Computed values

According to r2SCAN meta-GGA, the (010) surface of WMo2AlN4 (space group Cm) (6.2 Å film) has an EA of 3.77 eV.

Experimentally, Sc (P63/mmc) has a work function of 3.5 eV. At the r²SCAN+rVV10 level, the (10-10) surface of hcp Sc (space group P63/mmc) (17.2 Å film) shows a work function of 3.70 eV.